Measurements on Sn (Fd-3m) find a volume of 34.19 Å³/atom (diffraction). When alpha-Sn is calculated with DFT-LDA, the cell volume per atom is 33 Å3/atom.
We ran DFT (PBE) on YIn2N3 (No. 71) (+0.8% biaxial strain parallel to (001)) and found that its longest N bond length in the first coordination shell is 2.443 Å and its relative change in the (001) interplanar spacing is -0.432 %.
When BaFe2HfO6 (No. 155) is calculated with DFT (PBEsol), the magnetization M is 0.6 Bohr magnetons per atom.
When Cr2As (P4/nmm) (+1% biaxial strain in the (001) plane) is calculated with DFT-LDA, the magnetization M is 0.0 Bohr magnetons per atom.
When full-Heusler Ni2MnGe is calculated with AM05, the magnetization M is 1.0 Bohr magnetons per atom.
When BN (F-43m) is measured, the volume is 5.91 Å³/atom (diffraction). When w-BN (No. 186) is calculated with PBE+D3(BJ), the cell volume per atom is 6 Å3/atom.
We ran PBE0@PBE on BaSrBi4O12 (P2/m) and found that its theoretical direct gap E_g,dir is 3.527 eV.
When CdCu3SnSiO8 (No. 160) ((0001) in-plane biaxial strain of -3%, no out-of-plane cell relaxation) is calculated with DFT (PBEsol), the average nearest-neighbor distance is 1.838 Å, the shortest Cu nearest-neighbour distance is 1.909 Å and the longest Cu bond length in the first coordination shell is 2.224 Å.
We ran DFT (PBE) on Ti6PtNi6Ga16 (No. 225) and found that its heat of formation is -0.4 eV per atom.
When Ni2Si (No. 189) (fixed Pt2Si cell) is calculated with DFT (PBEsol), the average nearest-neighbor distance is 2.445 Å and the average Ni-site bond length (first coordination sphere) is 2.674 Å.
We ran CHGNet 0.3.0 (machine-learned potential) on a freestanding sheet of Hf2ZrS2Se4 (uniaxially strained in-plane by +2.25%, normal to a shortest lattice vector, remaining dimensions unchanged) and found that its lowest zone-centre optic mode frequency (negative when imaginary) is 49.16 cm-1.
When WTiO4 (No. 65) is calculated with PET-MAD-S 1.6 (machine-learned potential), the cell volume per atom is 11 Å3/atom.
When TiAl (tetragonal P4/mmm) is measured, a = 2.831, c = 4.067 Å (phase in multiphase Ta-doped Ti-Al alloy, XRD Rietveld refinement). When TiAl (γ, tetragonal, P4/mmm) at ambient pressure is measured, the density is 3.84 g/cm³. When L10 TiAl (at a pressure of 9 GPa) is calculated with DFT (PBEsol), the length of lattice vector a is 2.736 Å, the c is 3.943 Å, the crystal density is 4.210 g/cm3, the average nearest-neighbor distance is 2.736 Å, the shortest Ti nearest-neighbour distance is 2.736 Å and the longest Ti bond length in the first coordination shell is 2.762 Å.
When TiAlN2 (No. 156) is calculated with r²SCAN+rVV10, the density of electronic states g(E) within roughly 0.4 eV on either side of the Fermi level is 0.298 states/eV per atom, the degree of spin polarisation around E_F is -2.84 % and the maximum spin magnetic moment on a single atom is 0.458 μ_B.
We ran PET-OMat-S (machine-learned potential) on ordered ZnS0.5Se0.5 (No. 186) and found that its lowest zone-centre optic mode frequency (negative when imaginary) is 45.88 cm-1.
When Fe3Co8Pd (No. 10) ((010) in-plane biaxial strain of +2%, no out-of-plane cell relaxation) is calculated with PET-OMat-S (machine-learned potential), the elastic strain energy is 10.55 meV atom⁻¹ and the direction-averaged in-plane stress σ_ip (positive for tension) is 7.062 GPa.
We ran HSEsol on ScGaO3 (No. 8) (fixed InGaO3 cell) and found that its theoretical direct gap E_g,dir is 4.405 eV.
When ordered InTe0.5Se0.5 (No. 156) is calculated with r²SCAN+D3(BJ), the compression modulus is 24 GPa.
We ran DFT (PBE) on a sheet of VNBr and found that its maximum spin magnetic moment on a single atom is 1.135 μ_B.
We ran r²SCAN+rVV10 on SnMoS4 (P2/m) (remark: doubtful: it includes the strain energy of another functional's geometry) and found that its heat of formation is -0.6 eV per atom.
When PdNiSi2 (No. 6) is calculated with DFT (PBEsol), the Pd-site bond length averaged over the 10 nearest neighbours is 2.604 Å.
We ran AM05 on CoMo (No. 221) and found that its heat of formation is 0.3 eV per atom.
In experiments on MnCO3 (calcite type (rhodochrosite), R-3c) at ambient pressure, a = 4.777, c = 15.664 Å (299 K, X-ray diffraction). In experiments on MnCO3 (hexagonal, R-3c) at ambient pressure, the density is 3.7 g/cm³ (298 K). We ran DFT (PBEsol) on MnCO3 (R-3c) (at 5 GPa) and found that its length of lattice vector a is 4.727 Å, its c is 15.01 Å, its crystal density is 3.944 g/cm3, its average nearest-neighbor distance is 1.461 Å and its Mn-site bond length averaged over the 6 nearest neighbours is 2.139 Å.
We ran r2SCAN meta-GGA on Mg2TiGeO6 (No. 146) (at a pressure of 15 GPa) and found that its length of lattice vector a is 4.912 Å, its c is 13.34 Å, its crystal density is 4.739 g/cm3, its average nearest-neighbor distance is 1.868 Å, its shortest Ti nearest-neighbour distance is 1.862 Å and its longest Ti bond length in the first coordination shell is 2.039 Å.